{"formula": "Ba2NiSr6", "sg": "Fm-3m", "xc": "r2SCAN", "largest atomic moment [μB]": 0.03, "magnetisation [T]": 0.01, "size of the spin polarisation at Fermi level [%]": 5}
{"formula": "CoGaMn2", "sg": "Imm2", "xc": "r2SCAN", "remark": "the magnetic order is undecided", "largest atomic moment [μB]": 3.53, "magnetisation [T]": 0.00, "size of the spin polarisation at Fermi level [%]": 0.00, "lead of parallel spins over the best other order [meV per magnetic atom]": -98, "expt.": "CoGaMn2 (F-43m): net moment 0.512 μB/atom (at 2 K, by magnetometry, on a single crystal)"}
{"formula": "BCu8Nb4O32Sr8Y3", "sg": "P1", "xc": "r2SCAN+U", "largest atomic moment [μB]": 0.60, "magnetisation [T]": 0.00, "lead of parallel spins over the best other order [meV per magnetic atom]": -150}
{"formula": "PdPt4", "sg": "I4/m", "xc": "r2SCAN", "remark": "the magnetic order is undecided", "largest atomic moment [μB]": 0.23, "magnetisation [T]": 0.16, "size of the spin polarisation at Fermi level [%]": 8, "lead of parallel spins over the best other order [meV per magnetic atom]": 0.0}
{"formula": "FePt5", "sg": "Cmmm", "xc": "r2SCAN", "largest atomic moment [μB]": 3.56, "magnetisation [T]": 0.68, "size of the spin polarisation at Fermi level [%]": 13, "lead of parallel spins over the best other order [meV per magnetic atom]": 22}
{"formula": "AlFe3Ge", "sg": "R-3m", "xc": "r2SCAN", "largest atomic moment [μB]": 2.42, "magnetisation [T]": 0.00, "size of the spin polarisation at Fermi level [%]": 0.00, "lead of parallel spins over the best other order [meV per magnetic atom]": -12}
{"formula": "Gd3Pt4Zn4", "sg": "Immm", "xc": "r2SCAN", "remark": "the magnetic order is undecided", "largest atomic moment [μB]": 7.08, "magnetisation [T]": 1.21, "size of the spin polarisation at Fermi level [%]": 14, "lead of parallel spins over the best other order [meV per magnetic atom]": 2}
{"formula": "V6O13", "sg": "C2", "xc": "HSE06", "largest atomic moment [μB]": 0.71, "magnetisation [T]": 0.00, "lead of parallel spins over the best other order [meV per magnetic atom]": -6}
{"formula": "CrSnSe3", "sg": "R-3", "xc": "r2SCAN+rVV10", "largest atomic moment [μB]": 2.98, "magnetisation [T]": 0.29, "lead of parallel spins over the best other order [meV per magnetic atom]": 7}
{"formula": "Mg4Al3Ru(HPO4)4(PO4)4·8H2O", "sg": "P1", "xc": "r2SCAN", "remark": "the magnetic order is undecided", "largest atomic moment [μB]": 0.60, "magnetisation [T]": 0.02, "lead of parallel spins over the best other order [meV per magnetic atom]": 0.0}
{"formula": "Mo2O8Ta", "sg": "Cm", "xc": "r2SCAN+U", "largest atomic moment [μB]": 0.39, "magnetisation [T]": 0.00, "lead of parallel spins over the best other order [meV per magnetic atom]": -13}
{"formula": "Ba3CdO", "sg": "I4/mcm", "xc": "r2SCAN+rVV10", "largest atomic moment [μB]": 0.26, "magnetisation [T]": 0.00, "size of the spin polarisation at Fermi level [%]": 0.00, "lead of parallel spins over the best other order [meV per magnetic atom]": -28}
{"formula": "CrF6In3", "sg": "R-3", "xc": "r2SCAN+U", "remark": "the magnetic order is undecided", "largest atomic moment [μB]": 2.44, "magnetisation [T]": 0.21, "lead of parallel spins over the best other order [meV per magnetic atom]": 0.0}
{"formula": "Ag8Cd3Sn4VSe12S4", "sg": "Cm", "xc": "r2SCAN+rVV10", "remark": "the magnetic order is undecided", "largest atomic moment [μB]": 2.19, "magnetisation [T]": 0.00, "lead of parallel spins over the best other order [meV per magnetic atom]": -3}
{"formula": "In7O32OsV8", "sg": "C2/m", "xc": "r2SCAN", "remark": "the magnetic order is undecided", "largest atomic moment [μB]": 0.51, "magnetisation [T]": 0.02, "lead of parallel spins over the best other order [meV per magnetic atom]": 0.0}
{"formula": "Ga3RhU2", "sg": "Cm", "xc": "r2SCAN", "largest atomic moment [μB]": 2.36, "magnetisation [T]": 0.54, "size of the spin polarisation at Fermi level [%]": 34, "lead of parallel spins over the best other order [meV per magnetic atom]": 6}